Computed values

Formula & Symmetry & Case & Theory & Remark & Result & measured \\
\hline
CdZn$_{5}$GeO$_{8}$ & No. 71 & - & PBEsol+D3(BJ) & - & CBM effective mass 0.21 m_e & - \\
P & R-3m & - & DFT-LDA & - & calculated minimum direct energy gap 1.782 eV & P (orthorhombic black phosphorus (A17), Cmce): band gap 0.35 eV \\
Mn$_{2}$KF$_{7}$ & No. 65 & - & HSE & - & largest local spin magnetic moment μ$_{spin}$ 3.443 Bohr magnetons & - \\
NiCo$_{2}$Nb$_{3}$Si$_{3}$ & No. 156 & +1% uniaxial strain along [0001] & r²SCAN & - & R(589 nm) 49.62 %; index of refraction at 589 nm 4.851; k (589 nm) 2.070; index of refraction at 193 nm 1.526; k (193 nm) 2.588 & - \\
ScYC$_{3}$N$_{6}$ & No. 8 & - & GGA-PBEsol & - & cell volume per atom 12 Å3/atom & - \\
Cr$_{2}$InNaO$_{8}$ & No. 12 & - & SevenNet-l3i5 (machine-learned potential) & - & cell volume per atom 15 Å3/atom & - \\
VTaGe & No. 74 & - & r²SCAN & - & near-Fermi-level density of states (DOS, window half-width ≈ 0.2 eV) 0.646 states/eV per atom & - \\
Ga4B4As6BiSb & Pm & - & DFT-LDA & doubtful: it includes the strain energy of another functional's geometry & formation energy per atom 0.1 eV atom⁻¹ & - \\
RuSr$_{2}$BaSb$_{2}$O$_{6}$ & No. 156 & +2% biaxial strain in the (0001) plane & r²SCAN & - & calculated E$_{g}$ 0.0 eV & - \\
SnCr$_{2}$Nb$_{6}$ & No. 44 & +3% biaxial strain in the (001) plane, other dimensions held & GGA-PBEsol & - & R(589 nm) 60.45 %; index of refraction at 589 nm 3.459; k (589 nm) 3.886; index of refraction at 193 nm 0.976; k (193 nm) 2.514 & - \\
Cu$_{3}$V & No. 194 & - & HSE & not the ground state & cell volume per atom 13 Å3/atom & - \\
In2Al3PAs4 & Imm2 & - & evGW@r2SCAN & - & calculated E$_{g}$ 1.8 eV & - \\
Sc$_{2}$Y$_{2}$O & No. 123 & at 4 GPa & MACE-MPA-0 (machine-learned potential) & - & cell volume per atom 21 Å3/atom & - \\
SnHfSe$_{4}$ & No. 164 & -1% biaxial strain in the (0001) plane & r2SCAN+D3(BJ) & - & cell volume per atom 25 Å3/atom & - \\
Pd$_{9}$CoMn$_{2}$ & No. 123 & - & r²SCAN & - & near-Fermi-level density of states (DOS, window half-width ≈ 0.4 eV) 0.744 states/eV per atom; spin polarization ratio near the Fermi energy -27.28 %; largest local spin magnetic moment μ$_{spin}$ 4.080 Bohr magnetons & - \\
HfPbRb$_{2}$Se$_{4}$ & No. 10 & - & GGA-PBEsol & doubtful & mean high-frequency relative permittivity 8.139; directionally averaged long-wavelength refractive index 2.853 & - \\
Pb3CdTe4 & Amm2 & - & r2SCAN+rVV10 & - & cell volume per atom 33 Å3/atom & - \\
NiAs-type AlAs & P63/mmc & +2% uniaxial strain along [0001], other dimensions held & GFN1-xTB (tight binding) & doubtful: it relaxed to a cell whose proportions differ from the given one's by over 8% & E$_{strained}$ − E$_{unstrained}$ 3.883 meV per atom; applied uniaxial stress (σ > 0 for tension) 3.145 GPa & - \\
Al$_{5}$Pt$_{3}$Ti & No. 44 & +3% uniaxial strain along [100] & DFT-LDA & - & near-Fermi-level density of states (DOS, window half-width ≈ 0.2 eV) 0.578 states/eV per atom & - \\
C$_{8}$H$_{18}$As$_{2}$O$_{4}$ & No. 12 & - & r2SCAN+D4 & - & CBM effective mass 4.26 m_e & - \\
YLa$_{2}$O$_{2}$ & No. 139 & - & PET-OMat-S (machine-learned potential) & - & second-order elastic constant C$_{44}$ 16.23 GPa; Poisson's ratio ν$_{H}$ in the Hill approximation 0.221; longitudinal acoustic velocity (polycrystalline average) 3.655 km s⁻¹; transverse sound velocity v$_{t}$ of the polycrystalline aggregate 2.188 km s⁻¹; elastic Debye temperature θ$_{D}$ 234.9 K & - \\
CoV$_{3}$ & No. 223 & +3% uniaxial strain along [110], other dimensions held & HSE & - & calculated E$_{g}$ 0.0 eV & - \\
PtNi$_{3}$Ta$_{8}$ & No. 98 & - & r²SCAN & - & cell volume per atom 16 Å3/atom & - \\
TaCo2Al & Fm-3m & - & GGA-PBEsol & - & calculated E$_{g}$ 0.0 eV & - \\
Pt$_{3}$Nb & No. 139 & - & AM05 & - & calculated E$_{g}$ 0.0 eV & - \\
Ru$_{3}$Zr$_{3}$Si$_{2}$Ge & No. 174 & - & HSE03 & - & near-Fermi-level density of states (DOS, window half-width ≈ 0.4 eV) 0.380 states/eV per atom & - \\
SnPb$_{2}$SiAs$_{4}$ & No. 121 & - & r²SCAN & - & density ρ 5.929 g/cc; mean NN distance 2.556 Å; cell length a 5.844 Å; cell length c 14.12 Å; average distance from the Pb site to its 4 nearest neighbors 2.927 Å & - \\
FeRh$_{4}$La$_{2}$P$_{3}$ & No. 115 & - & GGA-PBEsol & - & lowest optical phonon frequency at Γ (imaginary shown as negative) 92.30 1/cm & - \\
Ti3Ga & Cmcm & on the lattice of Ti3Pb & GGA-PBEsol & - & calculated E$_{g}$ 0.0 eV & - \\
Cs2Rh2NiS4 & Cm & - & PET-OMat-S (machine-learned potential) & - & transverse sound velocity v$_{t}$ of the polycrystalline aggregate 1.110 km s⁻¹; elastic Debye temperature θ$_{D}$ 125.8 K & - \\
SnSi$_{2}$ & No. 53 & +2% uniaxial strain along [010] & GFN1-xTB (tight binding) & - & cell volume per atom 25 Å3/atom & - \\
C$_{32}$H$_{26}$N$_{2}$O$_{4}$ & No. 2 & - & rVV10 & - & cell volume per atom 9 Å3/atom & volume 8.84 Å³/atom (150 K, diffraction) \\